InAl2NAs2 in P3m1, No. 156, on the lattice of InGa2NAs2 by r2SCAN -> mean distance to the nearest neighbour 2.276 Å, mean distance from the Al site to its first shell of neighbours 2.310 Å
Ti2Mn2Co2GaAl in P-4m2, No. 115 by LDA -> volume 11.7 Å³/atom
PtIrNi in P3m1, on the lattice of PtCoNi by r2SCAN+rVV10 -> theoretical band gap 0.00 eV
perovskite BiInO3 in Pna2_1, No. 33, +2.25% biaxial strain in the (100) plane by HSE06 -> onset of strong absorption (10 per μm) 4.340 eV, reflectance at 589 nm 15.56 %, refractive index at 589 nm 2.303, extinction coefficient at 589 nm 0.000, refractive index at 193 nm 2.195, extinction coefficient at 193 nm 1.365
ZrTiGe2O8 in I-4, No. 82, +2.4% biaxial strain in the (001) plane, other dimensions held by PBEsol (remark: doubtful) -> mean electron effective mass 6.71 m_e
ZrTiSe4 in P2/m by rev-vdW-DF2 -> volume 23.3 Å³/atom; vs experimental value: volume 23.13 Å³/atom (diffraction)
Ru4NiPt3Al8 in I4/mmm, No. 139 by HSE06 -> theoretical band gap 0.00 eV
NaIBr2 in R-3m, No. 166 by PBEsol -> theoretical band gap 1.17 eV
Ag2BaNb2O7 in I4/mmm by TPSS -> hole mass (harmonic mean over directions) 1.550 m_e
MnP-type ZrTe, at 3 GPa by LAK -> density of states within about 0.2 eV of the Fermi level 0.371 states/eV per atom
H3PS4 in Cm, No. 8 by rev-vdW-DF2 (remark: doubtful) -> mean electron effective mass 1.29 m_e
CdSnBe2Te4 in C2, No. 5 by HSE06 -> mean electron effective mass 0.25 m_e
NbMnPd6 in P4/mmm, at 10 GPa by AM05 -> net magnetic moment 0.57 μB/atom
C2H6Hg in P21/c by optB88-vdW (remark: doubtful: it includes the strain energy of another functional's geometry) -> formation energy -0.02 eV/atom
HfCoGe in Pnma, No. 62, +3% biaxial strain in the (010) plane by PBEsol -> density of states within about 0.4 eV of the Fermi level 0.716 states/eV per atom, energy relative to the unstrained cell 20.42 meV/atom, mean in-plane stress, positive in tension 7.161 GPa
HfTaGe in I4/mmm, No. 139 by LDA -> density of states within about 0.2 eV of the Fermi level 0.475 states/eV per atom
Sc5PSe4 in I4/m, No. 87, at 8 GPa by HSE06 -> theoretical band gap 0.00 eV
NbIr2 in P6/mmm, No. 191 by r2SCAN -> density 17.00 g/cm³, mean distance to the nearest neighbour 2.621 Å, lattice constant a 4.388 Å, lattice constant c 2.796 Å, mean distance from the Ir site to its 11 nearest neighbours 2.778 Å
InAl3STe5 in Cm, at 3 GPa by r2SCAN+rVV10 -> lattice constant a 19.50 Å, lattice constant b 4.055 Å, lattice constant c 6.965 Å, density 5.275 g/cm³, mean distance to the nearest neighbour 2.534 Å, shortest distance from In to its first shell of neighbours 2.768 Å
MgZrTe2 in P6_3/mmc, No. 194 by MACE-MPA-0+D3(BJ) (machine-learned potential) -> volume 23.9 Å³/atom
SrSc2FeO6 in R-3, No. 148 by PBEsol -> formation energy -2.66 eV/atom
Hf2WS2Se4 in P3m1, +1.2% uniaxial strain along [1-100] by rev-vdW-DF2 -> volume 23.1 Å³/atom
Mn6GaGe in P4/mmm, No. 123, +2% biaxial strain in the (100) plane, other dimensions held by PBEsol -> net magnetic moment 0.29 μB/atom
ZrTiSe2Te2 in P3m1, No. 156 by HSE06+D3(BJ) -> density of states within about 0.2 eV of the Fermi level 0.149 states/eV per atom